Calculated properties

| compound | symmetry | system | functional | remark | result | experimental value |
|---|---|---|---|---|---|---|
| RuWO5 | I4mm | - | LAK | - | magnetization M 0.25 μ_B/atom | - |
| cubic W4GaS8 | F-43m | - | PET-OMAD-S (machine-learned potential) | - | volume 17.4 Å3/atom | - |
| SrHfSe3 | Pm-3m | - | DFT-PBEsol | - | enthalpy of formation -1.43 eV atom⁻¹ | - |
| trigonal Ti4Ga2CN | P-3m1 | - | DFT-PBE | - | mean density of states in a window of roughly ±0.2 eV centred on E_F 0.413 states/eV per atom | - |
| InGaAl2O6 | R32 | R32 order with 0% unlike pairs | DFT-PBEsol | - | volume 9.9 Å3/atom | - |
| tetragonal MoGeSi | I4mm | under uniaxial strain of +0.75% in the [001] direction | DFT-PBE | - | mean density of states in a window of roughly ±0.2 eV centred on E_F 0.135 states/eV per atom; Fermi velocity averaged over the Fermi surface 4.150 10⁵ m/s; elastic strain energy 0.919 meV/atom; uniaxial stress σ (positive in tension) 2.418 GPa | - |
| orthorhombic Co3Ni2Si10 | Immm | - | DFT-PBEsol | - | longest Co bond length in the first coordination shell 2.303 Å | - |
| In3N2Sb | Imm2 | - | r2SCAN+rVV10 | doubtful | mean density of states in a window of roughly ±0.2 eV centred on E_F 0.148 states/eV per atom | - |
| orthorhombic ordered Sn0.5Ge0.5 | Fmmm | - | DFT-PBE | - | unit-cell parameter a 5.485 Å; b 6.105 Å; unit cell dimension c 11.53 Å; density ρ 6.582 g cm⁻³; mean nearest-neighbour distance 2.729 Å; shortest bond length from Ge to its first coordination sphere 2.598 Å | - |
| monoclinic Al4N3F3 | C2 | biaxially strained by +1% in the (001) plane | DFT-PBE | - | unit-cell parameter a 9.572 Å; b 4.683 Å; unit cell dimension c 5.265 Å; density ρ 3.393 g cm⁻³; mean nearest-neighbour distance 1.889 Å; shortest bond length from Al to its first coordination sphere 1.861 Å | - |
| wurtzite Si0.5Ge0.5 | P6_3mc | - | GW (G0W0@PBE) | - | calculated lowest direct bandgap 0.971 eV | - |
| VSeTe | - | sheet | DFT-PBEsol | - | mean density of states in a window of roughly ±0.2 eV centred on E_F 0.417 states/eV per atom; spin polarization near E_F -12.47 %; highest spin moment of any atom 0.775 Bohr magnetons | - |
| Hf3CN2 | C2/m | -1% biaxial strain in the (001) plane | PET-MAD-S 1.6 (machine-learned potential) | - | volume 11.7 Å3/atom | - |
| monoclinic ordered PtRuGe0.5Si1.5 | Pm | biaxially strained by -1.5% in the (001) plane | PET-OMAD-S (machine-learned potential) | - | volume 14.0 Å3/atom | - |
| rhombohedral ordered GaP0.5Sb0.5 | R-3m | - | DFT-PBE | - | density ρ 5.859 g cm⁻³; mean nearest-neighbour distance 2.663 Å; unit-cell parameter a 3.719 Å; unit cell dimension c 20.74 Å; mean distance d_avg of the 6 nearest atoms from the Ga site 2.769 Å | - |
| Bi2SeTe2 | - | ultrathin sheet | DFT-PBEsol | - | CBM effective mass 0.09 m_0 | - |
| HfTa2NbC4 | Cmmm | - | DFT-PBE | - | longest Hf bond length in the first coordination shell 2.275 Å | - |
| NbAl2 | I4/mmm | on the lattice of MoAl2 | DFT-PBEsol | - | mean density of states in a window of roughly ±0.2 eV centred on E_F 1.046 states/eV per atom; Fermi velocity averaged over the Fermi surface 3.301 10⁵ m/s | - |
| orthorhombic Sc2GaN3 | Immm | under uniaxial strain of +2.4% in the [100] direction | DFT-PBEsol | without LO-TO splitting | top zone-centre optical mode 571 cm⁻¹ | - |
| tetragonal KLiTe | P4/nmm | biaxially strained by +2% in the (001) plane | DFT-PBE | without LO-TO splitting | top zone-centre optical mode 315 cm⁻¹ | - |
| orthorhombic SiO2 | C222_1 | under uniaxial strain of +3% in the [001] direction | non-SCC DFTB (tight binding) | - | volume 14.3 Å3/atom | unstrained SiO2 (C2221): volume 15.08 Å³/atom (diffraction) |
| cubic BaTaO3 | Pm-3m | biaxially strained by +3% in the (111) plane | DFT-PBE | - | calculated band gap 0.00 eV | - |
| monoclinic Ta2VC3 | C2/c | - | DFT-PBEsol | - | mean density of states in a window of roughly ±0.4 eV centred on E_F 0.440 states/eV per atom | - |
| Ba4ZnCdSn2 | R-3m | - | SevenNet-0 (machine-learned potential) | without LO-TO splitting | top zone-centre optical mode 62 cm⁻¹ | - |
| monoclinic ScPS2Te2 | C2 | - | PBE+D3(BJ) | - | density ρ 4.101 g cm⁻³; mean nearest-neighbour distance 2.277 Å; unit-cell parameter a 8.160 Å; b 8.362 Å; unit cell dimension c 6.061 Å; angle β between the conventional lattice vectors a and c 129.3 ° | - |
| As2Te3 | - | ultrathin sheet, uniaxial strain of -0.75% parallel to the shortest primitive vector | PET-MAD-S 1.6+D3(BJ) (machine-learned potential) | without LO-TO splitting | top zone-centre optical mode 212 cm⁻¹ | - |
| orthorhombic LuHf2Zr | Pmm2 | - | WC | - | volume 22.9 Å3/atom | - |
| trigonal Ba2SbI | P3m1 | - | PET-OMat-S (machine-learned potential) | - | stiffness matrix element C44 0.87 GPa; Poisson's ratio (Hill) 0.401 | - |
| MoO3 | - | ultrathin sheet, biaxial strain ε_∥ = +1.5% | DFT-PBEsol | doubtful | longest Mo bond length in the first coordination shell 2.175 Å | - |
| MgNi2Ta2O8 | C2/c | - | DFT-r2SCAN | - | highest spin moment of any atom 1.660 Bohr magnetons | - |
| MgO | - | - | PBE+D3(BJ) | - | density ρ 3.610 g cm⁻³; mean nearest-neighbour distance 2.101 Å; unit-cell parameter a 4.201 Å; mean distance d_avg of the 2 nearest atoms from the Mg site 2.101 Å | density 3.6 g/cm³ (periclase, specific gravity), a = 4.211 Å (periclase, powder, from sulfate calcined at 1200-1500 C, 30 nm crystallites) |
| monoclinic VCoP2S6 | C2 | - | DFT-PBE | doubtful: it includes the strain energy of another functional's geometry | enthalpy of formation -0.40 eV atom⁻¹ | - |